Simulation summary

cubic PbTiO3 by DFT-PBE -> lowest optical phonon at the zone centre (negative if imaginary) -186.7 cm⁻¹
PbMg3S4 [R3m], at 6 GPa by DFT-PBEsol -> lattice constant a 3.894 Å, lattice constant c 41.42 Å, density 3.740 g/cm³, mean distance to the nearest neighbour 2.414 Å, shortest distance from Mg to its first shell of neighbours 2.364 Å, longest distance from Mg to its first shell of neighbours 2.399 Å
Al2PAs [P3m1], +1.2% shear strain between [0001] and [1-100] by GLLB-SC (remark: doubtful) -> electron effective mass 0.37 electron masses
Li3TaNb2O9 [Cm] by rSCAN -> hole mass (harmonic mean over directions) 1.628 m_e
Mg2Co3Ni3C2 [P-4m2] by DFT-r2SCAN -> density of states within about 0.2 eV of the Fermi level 0.553 states/eV per atom
CdZn3S4 [Cm], at 12 GPa by PBE+D3(BJ) -> electron effective mass 0.19 electron masses
KNiF3 [P4/mmm] by DFT-HSE06 -> magnetic moment 0.00 μB per atom
Pb3Si5C4Ge4 [Pm] by DFT-PBEsol -> density of states within about 0.4 eV of the Fermi level 0.316 states/eV per atom
HfNb2N3 [Immm] by r2SCAN+rVV10 -> density of states within about 0.2 eV of the Fermi level 0.284 states/eV per atom
SnSi2CGe2 [P3m1] by DFT-PBEsol (remark: without LO-TO splitting) -> highest zone-center phonon 719 cm⁻¹
W2Mo2S7Te [P3m1], +2.25% biaxial strain in the (0001) plane, other dimensions held by PBE+D3(BJ) -> mean distance to the nearest neighbour 2.449 Å, shortest distance from W to its first shell of neighbours 2.431 Å, longest distance from W to its first shell of neighbours 2.433 Å
InGa5P3As3 [Cm], -2.25% biaxial strain in the (001) plane by HSE06@PBE -> theoretical smallest direct gap 1.482 eV
Fe2PtNi [Pmmm] by PET-OMat-S (machine-learned potential) -> bulk modulus 175 GPa
Ti2HfCN2 [P3m1], -1% biaxial strain in the (0001) plane by vdW-DF2 -> density of states within about 0.2 eV of the Fermi level 0.411 states/eV per atom, energy relative to the unstrained cell 3.379 meV/atom, mean in-plane stress, positive in tension -4.916 GPa
GeSi5 [Amm2] by RPBE (remark: doubtful: it includes the strain energy of another functional's geometry) -> formation energy 0.03 eV per atom
MgZn3O4 [I-42m] by HSE06@PBE -> theoretical band gap 3.12 eV; vs measured: Mg0.25Zn0.75O (alloy, wurtzite, P63mc): band gap = 3.8 eV (film, 300 K, optical absorption)